Computed values

Calculations on Sn substituting for Sb (site 2 of 2) in B5P2AsSb2 (R3m) (1 in 6) with LAK (remark: doubtful: it includes the strain energy of another functional's geometry) yield a substitution energy of 0.9 eV.

Calculations on Bi substituting for Hg (next to 2 Se and 2 Te) in Cd2Hg2Se3Te (P1) (1 in 8) with DFT-PBEsol yield a theoretical widest gap near the Fermi level of 0.307 eV and a theoretical gap between filled and empty levels of 0.000 eV.

With DFT-PBEsol, we obtain for Cu substituting for Cd in Cd2MnSbO6 (C2/m) (1 in 8) (remark: not the ground state) a substitution energy of 2.0 eV.

With BEEF-vdW, we obtain for a neutral missing zirconium atom (VZr) (14-fold site) in Zr3GaO (Cmcm) (30-atom supercell) a density of states within about 0.4 eV of the Fermi level of 0.594 states/eV per atom.

Calculations on the (11-20) MgZn3Te4 surface (P3m1) (8.7 Å thick) with DFT-PBEsol yield a surface energy of 0.3 J/m2.

With DFT-HSE06, we obtain for the (010) SrNiF4 surface (Cmc2_1) (14.3 Å thick) (remark: not the ground state) an ionization energy of 7.8 eV.

Calculations on a neutral missing rubidium atom (VRb) in Rb2MnHgCl6 (R-3) (30-atom cell, chemical potentials of the pure elements) with DFT (LDA) (remark: not the ground state; doubtful: it includes the strain energy of another functional's geometry) yield a formation energy of 4.3 eV.

With DFT-HSE06, we obtain for Zn substituting for Al in AgAlSiS4 (I-4) (1 in 5) a theoretical widest gap near the Fermi level of 3.841 eV, a theoretical gap between filled and empty levels of 0.000 eV, a net spin moment of the cell of 0.996 μB and a largest spin moment on one atom of 0.054 μB.

With DFT-r2SCAN, we obtain for NaCd15O16 (Im-3m) a lattice constant a of 9.391 Å.

With DFT-r2SCAN, we obtain for a substitutional niobium impurity at the silicon site (NbSi) in Y5Si3 (P6_3/mcm) (sublattice concentration 1/12) a density of states within about 0.4 eV of the Fermi level of 0.633 states/eV per atom.

With DFT-PBEsol, we obtain for RuNiCuAl2 (I4mm) a bulk modulus of 185 GPa.

With r2SCAN+rVV10, we obtain for a neutral silicon-on-iridium antisite (SiIr) in IrNiGe2Si2 (R-3m) (24-atom supercell) a density of states within about 0.4 eV of the Fermi level of 0.304 states/eV per atom.

Calculations on the (10-10) U2Co3Si surface (P6_3/mmc) (13.1 Å thick) with DFT-PBEsol yield a density of states within about 0.2 eV of the Fermi level of 1.660 states/eV per atom, a spin polarisation near the Fermi level of 10.19 % and a largest spin moment on one atom of 1.269 μB.

With rev-vdW-DF2, we obtain for a substitutional bismuth impurity at the tin site (BiSn) in HfSnS2Se2 (P-3m1) (sublattice concentration 1/4) (remark: doubtful) a net spin moment of the cell of 0.359 μB and a largest spin moment on one atom of 0.036 μB.

With DFT-PBEsol, we obtain for Hf substituting for Ta in TaMnIr2 (P4/mmm) (1 in 8) a lattice constant a of 3.887 Å, a lattice constant c of 3.761 Å, a mean distance from the doped site to its 12 nearest neighbours of 2.753 Å and a change in volume per atom of 0.655 %.

Calculations on Al3B3N3Sb2P (P31m) with DFT-HSE06 yield a theoretical band gap of 0.3 eV.

Calculations on L21 YAu2In with DFT-r2SCAN yield a volume of 21 Å³/atom. When it is measured, the volume is 20.58 Å³/atom (diffraction).

Calculations on a neutral missing manganese atom (VMn) (next to 4 Nb and 4 Ti) in Ti2NbMn3 (P4/mmm) (24-atom cell, chemical potentials of the pure elements) with DFT-PBEsol yield a formation energy of 2.0 eV.

With DFT-HSE06, we obtain for a substitutional platinum impurity at the aluminum site (PtAl) (next to 6 Al and 8 Ru) in Ru2Al3 (I4/mmm) (sublattice concentration 1/15) a substitution energy of 1.7 eV.

Calculations on Mg4SeSTe2 (I-4) with SCAN+rVV10 yield a theoretical band gap of 3.0 eV.

Calculations on Cu substituting for Ni (next to 4 Mn, 4 Ni and 4 Pt) in Mn2FePt3Ni6 (P4/mmm) (1 in 24) with DFT-r2SCAN yield a density of states within about 0.4 eV of the Fermi level of 0.538 states/eV per atom, a spin polarisation near the Fermi level of -35.26 %, a net spin moment of the cell of 61.88 μB and a largest spin moment on one atom of 3.749 μB.

With DFT-HSE06, we obtain for the (010) YPt2In surface (P2_1/m) (6.5 Å thick) (remark: doubtful) a density of states within about 0.2 eV of the Fermi level of 0.375 states/eV per atom.

With HISS, we obtain for a thin film exposing the (110) face of PbSbO2I (thickness: approx. 11 Å, indexing: ordered cell, substitution: Br for outermost I) an ionization energy of 6.7 eV.

With MS-B86bl, we obtain for the (11-20) Ti3TaGa2C2 surface (P3m1) (7.6 Å thick) a theoretical band gap of 0.0 eV.

With r2SCAN+rVV10, we obtain for the (11-20) PdNiAuIn2 surface (P3m1) (6.5 Å thick) a surface energy of 1.3 J/m2.

With r2SCAN-L, we obtain for a substitutional arsenic impurity at the silicon site (AsSi) (next to 3 Co and 6 Zr) in ZrCoSi (P2_1/m) (sublattice concentration 1/12) (remark: doubtful: the average over energy may be far from the value at the Fermi level itself, and can even change the other way) a density of states within about 0.4 eV of the Fermi level of 0.709 states/eV per atom.

With DFT-r2SCAN, we obtain for a substitutional silicon impurity at the boron site (SiB) (site 4 of 5) in In2B5N7 (Cm) (sublattice concentration 1/15) a lattice constant a of 14.36 Å, a lattice constant b of 2.701 Å, a lattice constant c of 6.695 Å, a mean distance from the doped site to its 4 nearest neighbours of 1.749 Å and a change in volume per atom of 3.946 %.

With DFT-HSE06, we obtain for the (10-10) surface of GdPdTl (P-62m) (6.7 Å film) (remark: doubtful: it includes the strain energy of another functional's geometry) a surface energy of 1.2 J/m2.

With r2SCAN+SOC, we obtain for the (010) surface of Nb5Al (Cmmm) (6.8 Å film) (remark: doubtful: it includes the strain energy of another functional's geometry) a surface energy of 2.6 J/m2.

With r2SCAN+rVV10, we obtain for a neutral titanium-on-manganese antisite (TiMn) in TiMn2S6 (P-3m1) (36-atom supercell) a mean outward shift of the defect site's first shell of neighbours of 0.072 Å and a largest shift of a host atom of 0.077 Å.

Calculations on Zn2PSb2As (Cc) with DFT-r2SCAN yield a theoretical band gap of 0.0 eV.

With DFT-PBEsol, we obtain for a thin film exposing the (100) face of Lu2Ni2In (approximately 7 Å thick, with Sc on the outermost Lu sites) a work function of 3.3 eV.